DFT results

Q: What does HSE06 give for AgAu2TaTe4 [P3m1]?
A: The calculated E_gap is 0.0 eV.

Task: estimate the HSE06 result for ThAl4C4 [I4].
Answer: calculated minimum direct energy gap 0.90 eV and calculated band gap in the presence of spin-orbit coupling 0.40 eV

Task: estimate the r2SCAN result for CeTh3Fe4Si4 [P4mm].
Answer: cell volume per atom 19 Å3/atom

Q: What does r2SCAN give for CsSc16N16 [I-42m]?
A: The magnetization M is 0.0 Bohr magnetons per atom.

Q: What does r2SCAN give for Pt2Ag3F [P-3m1]?
A: The cell volume per atom is 15 Å3/atom.

Task: estimate the r2SCAN result for Mn3GaN [Pm-3m].
Answer: cell volume per atom 13 Å3/atom
Experiment gives it a volume of 11.85 Å³/atom (diffraction).

Task: estimate the r2SCAN result for Sc3MgCo4Si4 [Pm].
Answer: mass density 4.92 g/cm^3, cohesion energy 4.95 eV/atom and electronic density of states at the Fermi level N(EF) 0.272 per eV per atom

Q: What does r2SCAN give for ScAl2Ge [I4/mmm]?
A: The bulk modulus K is 93 GPa.

Q: What does r2SCAN+rVV10 give for ScSbO3 [R-3]?
A: The modulus of rigidity is 26 GPa and the Young's modulus E is 65 GPa.

Task: estimate the r2SCAN result for the (001) surface of SrLaMgHfO5F [P21].
Answer: surface energy per unit area 1.0 J/m^2

Q: What does a learned potential, on a structure that the potential relaxed and DFT didn't give for Na7PO6 [Pna21]?
A: The MLIP-relaxed volume (no DFT relaxation) is 13.59 Å3/atom, the MLFF formation energy E_form of the MLFF-optimised structure without DFT re-optimisation is -1.980 eV/atom and the ΔE_MLIP vs. competing phases (MLIP-relaxed, not DFT-relaxed) is 44 meV/atom.

Task: estimate the r2SCAN result for Mg3Ga2Te4O18 [P321].
Answer: calculated E_gap 2.0 eV

Q: What does r2SCAN give for AgCuSn5Te7 [P1]?
A: The cell volume per atom is 30 Å3/atom.

Task: estimate the r2SCAN result for zircon GdVO4.
Answer: cell volume per atom 14 Å3/atom
In experiments on it, the volume is 13.86 Å³/atom (293 K, diffraction).

Q: What does HSE06 give for Mo3HSF23 [I4mm]?
A: The calculated E_gap is 4.8 eV.

Task: estimate the HSE06 result for BaCdZnAs2 [Cmme].
Answer: calculated minimum direct energy gap 0.77 eV and calculated band gap in the presence of spin-orbit coupling 0.36 eV

Q: What does r2SCAN give for Ca3P2 [C2/m]?
A: The modulus of rigidity is 24 GPa and the Young's modulus E is 61 GPa.

Q: What does r2SCAN give for LiLaNdSbO6 [P-1]?
A: The mass density is 6.63 g/cm^3 and the E_compound − E_competing phases is -2 meV/atom.

Task: estimate the r2SCAN result for a (111) slab of Ga2S3 [C2221].
Answer: surface energy per unit area 0.4 J/m^2

Task: estimate the derived from HSE06, and from the study of doping limits (r2SCAN, against HSE06's band edges) result for Li2HgZnGa2S6 [C2].
Answer: energy span from the hole-doping limit to the electron-doping limit 0.91 eV

Q: What does r2SCAN give for Sn7Nb12O44 [P-1]?
A: The mass density is 5.71 g/cm^3, the E_compound − E_competing phases is 25 meV/atom and the cohesion energy is 6.10 eV/atom.

Task: estimate the r2SCAN result for Sc6Zr14CdB38Bi [P3m1].
Answer: formation energy per atom -1.0 eV/atom

Q: What does HSE06 give for LiGdCu8Cd2Sn4Se4S12 [Pm]?
A: The calculated E_gap is 1.1 eV.

Task: estimate the r2SCAN result for the (01-18) surface of Na2BiNbO6 [R-3].
Answer: surface energy per unit area 0.6 J/m^2

Q: What does r2SCAN give for a (110) slab of HgBeSe2 [I-42d]?
A: The surface energy per unit area is 0.3 J/m^2.

Q: What does r2SCAN give for Mn2Co2RhSb2 [P-4m2]?
A: The bulk modulus K is 140 GPa.

Task: estimate the r2SCAN result for a (31-1) slab of Sm3Ru2Ge4 [C2/m].
Answer: surface energy per unit area 1.2 J/m^2

Task: estimate the r2SCAN+rVV10 result for HgBeO2 [P-1].
Answer: formation energy per atom -1.6 eV/atom

Task: estimate the HSE06 result for Cd3SiO4F2 [Cmc21].
Answer: calculated E_gap 2.9 eV

Task: estimate the DD-r2SCANH with spin-orbit coupling result for scrutinyite-type SnO2.
Answer: calculated E_gap 4.2 eV
When SnO2 (Pbcn) is measured, the band gap is 3.74 eV (film, optical transmission).

Q: What does LDA give for a (112) slab of SrCa2Cu2ZnSi3 [Cmcm]?
A: The surface energy per unit area is 1.1 J/m^2.

Q: What does r2SCAN give for a (211) slab of Pa3P4 [I-43d] (another cut of the same face)?
A: The surface energy per unit area is 1.4 J/m^2.